Calculated properties

At the DFT-PBEsol level, KAlSe$_2$ (I4/mcm) (+2.4% biaxial strain in the (001) plane, other dimensions held) shows an effective mass of electrons of 0.22 m₀.
At the HSEsol level, Li₂UF₈ (lithium uranium fluoride) (I4/mmm) shows a calculated direct gap E$_g$,dir of 4.715 eV.
At the SCAN level, Co$_6$PtNi (Pmm2) shows a magnetic moment per atom of 1.5 Bohr magnetons per atom.
According to vdW-DF2, COS (R3m) has a volume of 22 Å3/atom.
At the DFT-HSE06 level, ZrSnSe2Te2 (P2/m) shows a calculated electronic band gap of 0.0 eV.
According to DFT-PBEsol, PdSn$_4$ (Ccce) (+1% uniaxial strain along [100]) has a volume of 24 Å3/atom. In experiments on unstrained PdSn4 (Ccce), the volume is 23.55 Å³/atom (diffraction).
At the DFT-PBEsol level, ScAuAl (P-62c) shows a density of electronic states g(E) within roughly 0.4 eV on either side of the Fermi level of 0.454 states/eV per atom.
According to DFT-HSE06, Pb$_3$SnS$_2$Se$_2$ (Pmm2) has a calculated direct gap E$_g$,dir of 0.420 eV.
At the DFT-r2SCAN level, YBiO2Se (Cmcm) (+2.4% biaxial strain in the (100) plane, other dimensions held) (remark: doubtful) shows an effective mass of electrons of 0.54 m₀.
At the DFT-r2SCAN level, ordered Ge$_{2.5}$Si$_{2.5}$C (Cm) shows a heat of formation of 0.3 eV atom⁻¹.
At the DFT-r2SCAN level, In2BPAs2 (Pm) shows a D$_{calc}$ of 5.192 g/cm³, a mean nearest-neighbor separation of 2.280 Å, a lattice parameter a of 7.603 Å, a b of 3.864 Å, a lattice parameter c of 9.187 Å and an angle between the a and c axes of the conventional cell of 93.38 degrees.
According to r2SCAN-L, Sr$_3$Ti$_2$O$_7$ (Imm2) (on the lattice of Ca3Ti2O7) has an effective mass of electrons of 0.62 m₀.